Simulation summary

| Crystal | Space group | System | Method | Remark | Result | measured |
|---|---|---|---|---|---|---|
| strontium zirconate | R3m | - | GW (G0W0@LDA) | - | calculated minimum direct energy gap 5.798 eV | - |
| titanium dioxide | P4_2/nmc | at the lattice parameters of HfO2 | WC | - | electron effective mass m* 0.70 m_e | unstrained TiO2 (anatase, I41/amd): electron mass = 1 m_e (single crystal) |
| ordered In0.5Ga0.5Te | I4/mcm | +1.6% [001] uniaxial strain | DFT (PBE) | - | average volume per atom 31 Å3/atom | - |
| SrPbNd4O8 | Amm2 | +3% biaxial strain in the (010) plane | DFT (PBE) | - | largest local spin magnetic moment μ_spin 2.897 μ_B; average in-plane stress (σxx + σyy)/2 (tensile > 0) 4.931 GPa | - |
| BiSb3Se3Te3 | R3m | -1.6% [100] uniaxial strain | B3LYP | - | calculated energy gap 0.9 eV | - |
| BaCaTi2O6 | Cmcm | - | DFT (PBE) | - | average volume per atom 12 Å3/atom | - |
| NaLi2F3 | Immm | - | DFT (PBE) | - | B0 55 GPa | - |
| zinc-blende copper(I) bromide | - | +1% [111] uniaxial strain | DFT (PBEsol) | - | energy difference ΔE with respect to the unstrained lattice 0.186 meV/atom | - |
| ZnScAlO4 | Imma | - | DFT (PBEsol) | without LO-TO splitting | maximum zone-center phonon frequency (no LO-TO splitting) 677 cm^-1 | - |
| HfTi2N3 | I4/mmm | under biaxial strain of +2.25% in the (001) plane, other dimensions fixed | DFT (PBE) | - | mean density of states in a window of roughly ±0.2 eV centred on EF 0.413 states/eV per atom; energy difference ΔE with respect to the unstrained lattice 20.89 meV/atom; average in-plane stress (σxx + σyy)/2 (tensile > 0) 13.49 GPa | - |
| YbReMnSb2 | P3m1 | +0.75% uniaxial strain along [0001] | SCAN | doubtful; 4f moments left out | net magnetic moment μ 0.5 μ_B/atom | - |
| Ca2Mg2HfScGe4 | Amm2 | ε_biax = -1.6% in the (001) plane | DFT (PBE) | - | mean density of states in a window of roughly ±0.2 eV centred on EF 0.358 states/eV per atom | - |
| ordered Hf0.75Zr0.25O2 | Amm2 | +3% uniaxial deformation along [001], cell otherwise fixed | DFT (PBEsol) | - | energy difference ΔE with respect to the unstrained lattice 8.525 meV/atom; axial stress under uniaxial loading (tensile positive) 8.385 GPa | - |
| VSi3 | Pm-3n | - | DFT (PBEsol) | - | net magnetic moment μ 0.3 μ_B/atom | - |
| 4H-gold | - | - | DFT-LDA | - | average volume per atom 17 Å3/atom | Au (Fm-3m): volume = 16.96 Å³/atom (diffraction) |
| rock-salt rubidium bromide | - | - | DFT (PBE) | - | electron effective mass m* 0.39 m_e | - |
| cuprite-type silver oxide | Pn-3m | - | GW (G0W0@PBE) | doubtful: the k-mesh, or the interpolation on it, may be too coarse | calculated energy gap 1.1 eV | band gap = 1.2 eV |
| thortveitite-type manganese pyrovanadate | - | +3% uniaxial deformation along [100], cell otherwise fixed | r2SCAN meta-GGA | doubtful | electron effective mass m* 1.49 m_e | - |
| Ge2BiGaS5 | P3m1 | P = 6 GPa | rev-vdW-DF2 | - | dilatation ΔV/V -9.391 % | - |
| NbSiC2 | P3m1 | -2.4% [0001] uniaxial strain | MS2 | - | mean density of states in a window of roughly ±0.4 eV centred on EF 0.205 states/eV per atom | - |
| indium monoselenide | - | ultrathin sheet | MACE-MPA-0+D3(BJ) (machine-learned potential) | - | mean in-plane stiffness (2D Young's modulus) 50.35 N/m | - |
| HfWO4 | Pc | - | DFT (PBE) | - | lattice parameter a 5.062 angstrom; length of lattice vector b 5.069 angstrom; c 5.332 angstrom; ρ 10.59 g/cm³; average nearest-neighbor distance 2.059 angstrom; lattice parameter β (conventional cell) 102.2 degrees | - |
| Al2B2N3As | Pmm2 | - | r2SCAN+rVV10 | - | calculated minimum direct energy gap 1.511 eV | - |
| TiNbCo4 | F-43m | +3% biaxial strain in the (110) plane, other dimensions held | DFT (PBEsol) | - | mean density of states in a window of roughly ±0.2 eV centred on EF 1.637 states/eV per atom; energy difference ΔE with respect to the unstrained lattice 34.80 meV/atom; average in-plane stress (σxx + σyy)/2 (tensile > 0) 14.80 GPa | - |